First-principles data

Al1 H1 Si1 Sr1 (space group P3m1), biaxially strained by -1.5% in the (0001) plane / PBE0@PBE / theoretical E_gap: 1.71 eV; vs experiment: unstrained Al1 H1 Si1 Sr1 (P3m1): optical gap 0.63 eV (at an unstated temperature, by optical absorption)
cristobalite-type BPO4 (space group I-4) / HSE06@PBE / theoretical E_gap: 9.57 eV
Cu1 Ru1 Ti1 W1 (space group P4mm) / WC / theoretical E_gap: 0.00 eV
wurtzite gallium nitride (space group P6_3mc), in the unit cell of AlN / GW (G0W0 from PBE) / theoretical E_gap: 3.75 eV; vs experiment: unstrained GaN (wurtzite, P63mc): band gap 3.5 eV
Hg2 Y1 (space group P6/mmm) / LDA / theoretical E_gap: 0.00 eV
cubic magnesium silicide, biaxially strained by -0.5% in the (110) plane / HSE06 / theoretical E_gap: 0.55 eV; vs experiment: unstrained Mg2Si (antifluorite, Fm-3m): band gap 0.77 eV (0 K, indirect)
zinc blende beryllium sulfide / PBE / theoretical E_gap: 3.15 eV; vs experiment: band gap 5.5 eV
Au1 Cl6 Cs2 Sb1 (space group Fm-3m) / SCAN / theoretical E_gap: 0.22 eV
GaAlN2 (space group P3m1) / GW (G0W0 from PBE) / theoretical E_gap: 4.28 eV
In1 N1 Ni3 (space group Pm-3m) / LDA / theoretical E_gap: 0.00 eV
Mo1 N2 Ti1 (space group P-6m2), in the unit cell of HfMoN2 / r2SCAN / theoretical E_gap: 0.00 eV
ordered AlSb0.5P0.5 (space group R-3m) / RPBE / theoretical E_gap: 0.00 eV
rock salt lead selenide (space group Fm-3m), uniaxial ε_[001] = +4.5%, ε_⊥ = 0 / GW (G0W0 from PBEsol) / theoretical E_gap: 0.68 eV; vs experiment: unstrained PbSe (cubic, Fm-3m): band gap 0.28 eV (298 K)
periclase (magnesium oxide), uniaxial ε_[001] = +1.6%, ε_⊥ = 0 / HSE06@PBE / theoretical E_gap: 6.32 eV; vs experiment: unstrained MgO (Fm-3m): band gap 7.77 eV (reflectance)
Au2 Bi1 Sn1 (space group P-6m2) / AM05 / theoretical E_gap: 0.00 eV
Cu2SiO3 (space group Cmc21) / HSE06 / theoretical E_gap: 2.96 eV